Computed values

Crystal & Space group & Case & Functional & Remark & Result & experiment \\
\hline
BIn2Sb3 & #164 & -2% (11-20) biaxial strain & PET-OMAD-S (machine-learned potential) & - & ΔE vs. the undeformed cell 4.218 meV atom⁻¹; average in-plane normal stress (+ tensile, − compressive) -1.379 GPa & - \\
InP & #194 & - & DFT-PBEsol & - & mean atomic volume 20.7 Å^3/atom & InP (F-43m): volume = 25.41 Å³/atom (diffraction) \\
Al4C4Nb & #164 & - & rev-vdW-DF2 & - & D(E) averaged from about 0.4 eV below to about 0.4 eV above E_F 0.136 states/eV per atom & - \\
AlB2 & #191 & -1.5% (0001) biaxial strain & MACE-MPA-0 (machine-learned potential) & - & lowest zone-centre optic mode frequency (negative when imaginary) 234.5 cm^-1 & - \\
CdO2Sn & #99 & - & PBE+D3(BJ) & - & mean atomic volume 17.0 Å^3/atom & - \\
MnNiPdPt & #47 & - & PET-OMat-S (machine-learned potential) & - & formation energy from the elements -0.25 eV/atom & - \\
Al3AsP2 & #156 & - & GW (G0W0 from PBE) & - & calculated E_g 1.98 eV & - \\
Br6CsNaPb2 & #123 & at the lattice parameters of CsNaPb2I6 & DFT-PBEsol & - & average nearest-neighbor distance ⟨d_NN⟩ 3.362 angstrom; average Br-site bond length (2 nearest neighbors) 3.121 angstrom & - \\
GePb3Sn & #8 & - & PET-OMat-S (machine-learned potential) & - & modulus of rigidity (Hill average) 11.88 GPa; polycrystalline Young's modulus (Hill) 31.52 GPa & - \\
AsMnRu & #189 & at 4.5 GPa & DFT-PBE & - & magnetization M 1.32 Bohr magnetons per atom & AsMnRu (Fe2P type, P-62m) at ambient pressure: saturation moment per atom = 1.3 μB \\
CaMgAsCl & Pmm2 & - & MS2 & - & mean atomic volume 24.4 Å^3/atom & - \\
Al2InN4Sb & #6 & - & PET-MAD-S 1.6 (machine-learned potential) & - & formation energy from the elements -0.56 eV/atom & - \\
CrN3Ti2 & #15 & - & DFT-PBE & doubtful: it includes the strain energy of another functional's geometry & relative energy E_rel (reference: C2/m ordering) -6.369 meV atom⁻¹ & - \\
BaCaO6Zr2 & #123 & at 6 GPa & PET-OMat-S (machine-learned potential) & - & mean atomic volume 14.1 Å^3/atom & - \\
GeNi4Si3 & #6 & -0.8% (001) biaxial strain & DFT-PBE & - & D(E) averaged from about 0.2 eV below to about 0.2 eV above E_F 0.309 states/eV per atom; ΔE vs. the undeformed cell 1.345 meV atom⁻¹; average in-plane normal stress (+ tensile, − compressive) -2.102 GPa & - \\
Cd5HgS6 & #156 & - & PBE0@PBE & - & calculated direct gap E_g,dir 2.260 eV & - \\